{"formula": "ordered Cd₀.₇₅Zn₀.₂₅Se", "sg": "P4̄3m, cubic", "xc": "r2SCAN+rVV10", "crystal density [g/cm3]": 5.57, "decomposition energy (negative if stable) [meV atom⁻¹]": 9, "energy of cohesion [eV/atom]": 2.80}
{"formula": "TaKO₂", "sg": "P6₃/mmc, hexagonal", "xc": "r2SCAN+rVV10", "crystal density [g/cm3]": 8.44, "decomposition energy (negative if stable) [meV atom⁻¹]": 126, "energy of cohesion [eV/atom]": 6.07}
{"formula": "wurtzite boron nitride", "observed": "density = 3.49 g/cm³ (w-BN, wurtzite-like); BN (F-43m): cohesive energy = 6.76 eV per atom (with the zero-point energy taken out)", "xc": "r²SCAN", "crystal density [g/cm3]": 3.49, "decomposition energy (negative if stable) [meV atom⁻¹]": 78, "energy of cohesion [eV/atom]": 6.79}
{"formula": "ordered Hf₀.₁₂₅Ti₀.₈₇₅", "sg": "Im3̄m, cubic", "xc": "r²SCAN", "crystal density [g/cm3]": 5.82, "decomposition energy (negative if stable) [meV atom⁻¹]": 105, "energy of cohesion [eV/atom]": 4.80, "DOS(EF) [per eV per atom]": 1.05}
{"formula": "SiSe2", "sg": "P21/c", "observed": "SiSe2 (Ibam): density = 3.65 g/cm³; SiSe2 (phase not stated): cohesive energy = 3.61 eV per atom (heats of formation)", "xc": "r2SCAN+rVV10", "crystal density [g/cm3]": 3.87, "energy of cohesion [eV/atom]": 3.91}
{"formula": "β-TeO2", "sg": "Pbca", "case": "no spin", "observed": "TeO2 (P41212): cohesive energy = 241.8 kcal/mol, or 3.495 eV per atom; TeO2 (orthorhombic, Pbca): density = 5.91 g/cm³ (273 K)", "xc": "r2SCAN+rVV10", "crystal density [g/cm3]": 5.80, "energy of cohesion [eV/atom]": 3.85}
{"formula": "CuZn2O3", "sg": "P42/mmc", "xc": "r²SCAN", "crystal density [g/cm3]": 5.83, "decomposition energy (negative if stable) [meV atom⁻¹]": 49, "energy of cohesion [eV/atom]": 3.86}
{"formula": "In₂Pt₇Y", "sg": "I4/mmm, tetragonal", "xc": "r²SCAN", "crystal density [g/cm3]": 14.92, "energy of cohesion [eV/atom]": 5.41, "DOS(EF) [per eV per atom]": 0.468}